Simulation summary

Crystal & Space group & System & measured & Method & Remark & Result \\
\hline
alpha-Ce3Al & - & - & volume = 29.27 Å³/atom (diffraction) & optB86b-vdW & - & atomic volume 25.0 A^3/atom \\
TlGaTe2 & I4/mcm & - & - & LAK & - & heat of formation -0.47 eV per atom \\
α-niobium dioxide & I41/a, #88 & - & - & r2SCAN & of the electrons alone, at long wavelengths & refractive index 3.12; double refraction 0.0349 \\
cubic GdAl2 & Fd-3m, #227 & - & - & BLYP & - & spin moment at the Gd site 7.12 Bohr magnetons \\
cubic magnesium silicide & - & - & C44 = 46.4 GPa & SCAN & - & elastic stiffness constant C33 131 GPa; elastic stiffness constant C44 51.6 GPa; elastic stiffness constant C66 51.6 GPa \\
tetragonal TiAu2 & I4/mmm, #139 & - & volume = 16.74 Å³/atom (diffraction) & LDA & - & atomic volume 16.0 A^3/atom \\
Ba2BiFeS5 & Pnma & - & - & RPBE & - & heat of formation -1.15 eV per atom \\
LiV3O8 & P21/m & - & - & HSE06 & the highest polar mode's & ω_TO(Γ) 1097 cm^-1 \\
C15 TaCo2 & Fd-3m, #227 & - & volume = 12.59 Å³/atom (diffraction) & LDA & - & atomic volume 11.9 A^3/atom \\
Tl2Te & C2/c & - & - & LDA & - & calculated direct gap E_g^dir 0.26 eV \\
Sm-211 (BaSm2CuO5) & - & - & - & revPBE & - & high-frequency relative permittivity 6.38 \\
orthorhombic perovskite terbium scandate & - & - & volume = 12.39 Å³/atom (diffraction) & MS2 & - & atomic volume 12.2 A^3/atom \\
NaInTe2 & I4/mcm & - & a = 8.33 Å & PBEsol & - & unit cell dimension a 8.219 Å; c lattice constant 7.145 Å \\
cubic vacancy-ordered double perovskite rubidium hexaiodotellurate & - & - & Rb2TeI6 (P4/mnc): optical gap = 1.46 eV (300 K, diffuse reflectance) & PBE0 & - & calculated band gap 2.55 eV \\
scheelite-type lithium gadolinium fluoride & - & - & - & B3LYP & - & calculated band gap 9.61 eV \\
orthorhombic silver pyrovanadate & Pbca, #61 & - & - & PBE+D3 & it relaxed far from the starting structure & unit cell dimension a 10.816 Å; unit cell dimension b 14.185 Å; c lattice constant 18.816 Å \\
monoclinic BaCuB2O5 & C2, #5 & - & - & B3LYP & - & high-frequency relative permittivity 2.93 \\
orthorhombic LaNi12B6 & Cmc21, #36 & - & volume = 10.37 Å³/atom (diffraction) & B3LYP & - & atomic volume 10.5 A^3/atom \\
monoclinic lanthanum phosphate & - & - & bulk modulus = 99 GPa (monazite) & RPBE & - & K_0 86 GPa \\
rhombohedral sodium indate & R-3m, #166 & - & optical gap = 3.85 eV (from a Tauc plot, at an unstated temperature, by diffuse reflectance, on a powder) & B3LYP & - & calculated direct gap E_g^dir 3.84 eV \\
orthorhombic Ag2Nb(S2)(P2S6) & Pnma, #62 & based on the r2SCAN crystal structure & - & r²SCAN with spin-orbit coupling & - & calculated band gap 1.91 eV \\
cubic europium(II) fluoride & Fm-3m, #225 & - & formation enthalpy = -1188 kJ/mol (298 K, Knudsen effusion with gas dissociation energy) & HSE06+D3 & - & heat of formation -4.04 eV per atom \\
orthorhombic K4Nb2S11 & Pca21, #29 & - & - & PBE+D3 & - & calculated band gap 1.38 eV \\
rock-salt YbS & Fm-3m & - & zone-centre TO phonon = 203 cm⁻¹ (77 K, IR) & vdW-DF2 & without LO-TO splitting & maximum zone-center phonon frequency (no LO-TO splitting) 185 cm^-1 \\